Ca2RhPt3 in R-3m
functional: MACE-MPA-0 (machine-learned potential)
lowest optical-branch frequency at the BZ center (negative for an imaginary mode): 74.67 cm⁻¹

Ba2Sr2Se3Te in No. 139, at 4 GPa
functional: r2SCAN
harmonic mean of the directional hole effective masses: 0.415 m₀

La4In2O in I4/mmm
functional: MACE-MPA-0 (machine-learned potential)
remark: without LO-TO splitting
highest-frequency Γ mode without LO–TO splitting: 254 cm⁻¹

MgPdO3 in No. 194
functional: PBEsol
V/N: 15.7 Å^3/atom

Fe3Cu2 in No. 166
functional: PBEsol
remark: not the ground state
mass density: 9.185 g/cc
average nearest-neighbor distance: 2.427 Å
length of lattice vector a: 2.454 Å
c: 30.64 Å
average distance from the Fe site to its 12 nearest neighbors: 2.453 Å

Ti2WCu6 in No. 191, at 4.5 GPa
functional: SCAN+rVV10
density of states within about 0.2 eV of the Fermi energy: 0.317 states/eV per atom

Co2Pt in Cm
functional: PBEsol
R(589 nm): 70.08 %
real refractive index (589 nm): 2.584
real refractive index (193 nm): 1.185

Ba2RhPdSn4 in No. 38, at 6 GPa
functional: PBEsol+DMFT
largest persistent d-electron local moment in the paramagnet: 0.015 Bohr magnetons
highest instantaneous on-site magnetic moment of the d electrons: 1.081 Bohr magnetons
QP mass enhancement: 1.019

LaPtGeN in No. 129
functional: PBEsol
E_f: -1.01 eV/atom

ferroelectric orthorhombic zirconia
functional: PBEsol
V/N: 11.2 Å^3/atom
experiment: volume = 11.28 Å³/atom (diffraction)

HfSi5CGe5 in No. 156
functional: PET-OMat-S (machine-learned potential)
lowest optical-branch frequency at the BZ center (negative for an imaginary mode): -25.87 cm⁻¹

Nb2Au4Cd3 in No. 164, on the lattice of Zr2Au4Cd3
functional: LDA
calculated energy gap: 0.00 eV

anti-Ruddlesden–Popper Ca4As2O in I4/mmm
functional: GW (G0W0@r2SCAN)
calculated minimum direct band gap: 2.797 eV

InGeBi in No. 8
functional: r2SCAN
V/N: 27.1 Å^3/atom

AgNi2AlTe4 in No. 121, on the lattice of AgZn2AlTe4
functional: r2SCAN
average nearest-neighbor distance: 2.630 Å
average distance from the Ni site to its 4 nearest neighbors: 2.574 Å

TiGeO4 in I-4m2
functional: PBEsol
C33: 249.8 GPa
C44: 58.12 GPa
isotropic Poisson ratio (VRH): 0.339
polycrystalline longitudinal sound velocity: 7.867 km s⁻¹
vt (polycrystal): 3.886 km s⁻¹
ΘD (elastic): 583.3 K

WMo3S7Se in No. 156
functional: r2SCAN+D3(BJ)
GH: 41.53 GPa
E_VRH: 101.0 GPa
C11: 233.7 GPa
C12: 58.13 GPa
C13: 10.34 GPa

Sc2GeSe in No. 63
functional: PET-MAD-S 1.6 (machine-learned potential)
V/N: 19.7 Å^3/atom

ZrPd2Cu in I4/mmm
functional: SevenNet-l3i5 (machine-learned potential)
C44: 55.57 GPa
isotropic Poisson ratio (VRH): 0.371
polycrystalline longitudinal sound velocity: 4.711 km s⁻¹
vt (polycrystal): 2.131 km s⁻¹
ΘD (elastic): 284.0 K

Nb2MoAl12 in No. 8, +0.5% uniaxial strain along [010]
functional: PBEsol
V/N: 16.5 Å^3/atom

WCl3Br in No. 12, at 0.5 GPa
functional: PBE0
calculated energy gap: 1.76 eV

V6OsCo in No. 200
functional: BEEF-vdW
density of states within about 0.2 eV of the Fermi energy: 0.896 states/eV per atom

GaAl4BP6 in No. 8, +2% uniaxial strain along [010]
functional: MACE-MPA-0 (machine-learned potential)
energy difference ΔE with respect to the unstrained lattice: 2.637 meV per atom
uniaxial stress (tension positive): 2.162 GPa

cubic TiS2 in Fd-3m, -2% biaxial strain in the (110) plane
functional: GFN1-xTB (tight binding)
remark: doubtful: the gap is so narrow that the bands may be crossed or inverted
calculated energy gap: 0.14 eV
experiment: unstrained TiS2 (P-3m1): band gap = 0.2 eV (approximate, degenerate semiconductor)

FeSn2 in Fmmm
functional: PBEsol
length of lattice vector a: 5.248 Å
lattice parameter b: 9.102 Å
c: 9.112 Å
mass density: 8.950 g/cc
average nearest-neighbor distance: 2.705 Å

digallium pentatelluride in No. 15
functional: r2SCAN+rVV10
E_f: -0.28 eV/atom

LiCuAl2Se2S2 in No. 5
functional: HSE06
calculated minimum direct band gap: 3.358 eV
harmonic mean of the directional hole effective masses: 1.102 m₀

YRu3B2 in No. 191
functional: r2SCAN+SOC
E_f: -0.51 eV/atom

Hf6ScGaN in No. 216
functional: HSE06
density of states within about 0.2 eV of the Fermi energy: 0.906 states/eV per atom

VMoP2 in No. 194
functional: r2SCAN
B0: 203 GPa

MgLi2SnS4 in P-42m
functional: LDA
harmonic mean of the directional hole effective masses: 0.696 m₀

Gd2Au2In in No. 127
functional: PET-OMat-S (machine-learned potential)
C44: 32.16 GPa
isotropic Poisson ratio (VRH): 0.356
polycrystalline longitudinal sound velocity: 2.980 km s⁻¹
vt (polycrystal): 1.409 km s⁻¹
ΘD (elastic): 162.1 K